According to DFT (LDA), sulfur incorporated on the selenium sublattice (S(Se)) in Sc₂Se (space group P6₃/mmc, no. 194) (1/8 substitution) has a DOS within ~0.4 eV of E_F of 1.274 states/eV per atom.
According to DFT-HSE06, V substituting for Ti in Zn2TiO4 (space group P4322) (1 in 4) (remark: doubtful) has a calculated maximum gap around the Fermi energy of 3.000 eV. In experiments on undoped Zn2TiO4 (cubic inverse spinel, Fd-3m), the optical gap is 3.56 eV (direct Tauc plot, phase assigned within multiphase powder, diffuse reflectance Tauc plot).
At the r2SCAN+SOC level, Ti₂Te₃ (space group R3̄, no. 148) shows a DOS within ~0.4 eV of E_F of 0.739 states/eV per atom.
According to SevenNet-0 (machine-learned potential), Ca₂Au₂AsSb (space group P3m1, no. 156) has a G_H of 13.35 GPa, an isotropic Young's modulus in the Voigt–Reuss–Hill (VRH) scheme of 36.54 GPa, a C11 of 89.86 GPa, a C12 of 67.27 GPa, a C13 of 31.68 GPa and a C33 of 40.16 GPa.
According to r2SCAN+SOC, the (100) surface of LaPdGeP (space group P4/nmm) (8.3 Å film) has a DOS within ~0.2 eV of E_F of 0.424 states/eV per atom.
According to DFT-r2SCAN, a (112̄0)-oriented film of Ca₂SF₂ (thickness: approx. 10 Å, indexing: ordered cell, substitution: Pb for outermost Ca) has an electron affinity (EA) of 2.56 eV.
At the HSEsol level, Hf2S2SeTe (space group Pm) shows a calculated electronic band gap of 0.26 eV.
According to DFT-r2SCAN, Mg₂Cd₄S₅Se (space group Cm, no. 8) has a cell parameter a of 15.25 Å, a lattice constant b of 4.152 Å and a cell length c of 9.822 Å.
According to rev-vdW-DF2, MgZrSb (space group I4/mmm, no. 139) has a DOS within ~0.2 eV of E_F of 0.469 states/eV per atom.
At the PBEsol+DMFT level, the (100) surface of NiHfAs₂ (space group P4/nmm, no. 129) (d_slab = 3.8 Å) shows a largest long-lived d-shell local moment in the paramagnetic state of 0.101 Bohr magnetons, a maximum equal-time d-shell moment of 1.001 Bohr magnetons and a mass enhancement m*/m of 1.193.
According to DFT-PBEsol, the (110) surface of RbK2P (space group Fm-3m) (11.2 Å film) has an IP of 2.38 eV.
According to r2SCAN+SOC, Sr2PdAg3Zn4 (space group P-4m2) has a DOS within ~0.4 eV of E_F of 0.451 states/eV per atom.
According to MS1, a neutral selenium-site vacancy (V(Se)) (site 1 of 2) in a sheet of HBiSe₂O₆ (30-site supercell) (remark: doubtful) has an electron affinity (EA) of 3.89 eV.
At the WC level, PbCd3S4 (space group Pm) shows a calculated maximum gap around the Fermi energy of 0.877 eV and a calculated E_gap (HOMO-LUMO) of 0.877 eV.
At the r2SCAN+SOC level, the (110) surface of WRu₅Al₄ (space group P4/mmm, no. 123) (d_slab = 8.4 Å) shows a work function of 4.82 eV.
According to DFT-HSE06, gallium incorporated on the tin sublattice (Ga(Sn)) in Zr₅SnGe₂ (space group Fmmm, no. 69) (1/4 substitution) has a DOS within ~0.4 eV of E_F of 0.716 states/eV per atom.
At the AK13 level, Cd₅BeS₃Te₃ (space group Cm, no. 8) shows an absorption edge at α = 10 μm⁻¹ of 3.237 eV, a 589 nm reflectivity of 19.16 %, a n at 589 nm of 2.557, an optical extinction coefficient at a wavelength of 589 nm of 0.004, a n at 193 nm of 2.263 and an optical extinction coefficient at a wavelength of 193 nm of 1.555.
At the DFT-PBEsol level, the (100) surface of Ta₄Ga₂C (space group Pbam, no. 55) (d_slab = 7.2 Å) shows a surface energy of 2.49 J/m2.
According to r2SCAN+rVV10, Ni₃P (space group Cmcm, no. 63) has a V/N of 10.6 Å^3/atom. Experimentally, Ni3P (I-4) has a volume of 10.98 Å³/atom (diffraction).
According to AM05, bismuth incorporated on the antimony sublattice (Bi(Sb)) (8-fold site) in Nb₂AlSb₃ (space group P4̄m2, no. 115) (1/24 substitution) (remark: doubtful: it includes the strain energy of another functional's geometry) has a ΔE_sub of 1.16 eV.
According to HISS, Ag substituting for Cu in CuO (space group P42/mmc) (1 in 16) (remark: doubtful: the cells may differ in a second way, such as a distortion that only some of them made, so their differences needn't come from the stated change) has a DOS within ~0.4 eV of E_F of 0.206 states/eV per atom.
According to DFT-r2SCAN, a (010) film of Ga3PAs2 (about 10 Å thick ({10-10} on the underlying hexagonal axes)) has an IP of 5.12 eV.
According to DFT-PBEsol, Na substituting for Ca (next to 3 Ag, 6 P and 3 Zn) in Ca3Ag2Zn2P4 (space group P-3m1) (1 in 9) has a DOS within ~0.4 eV of E_F of 0.082 states/eV per atom.
According to DFT-PBEsol, the (101) surface of U₂N₂Te (space group I4/mmm, no. 139) (d_slab = 3.7 Å) has a magnetic moment per atom of 0.80 Bohr magnetons per atom.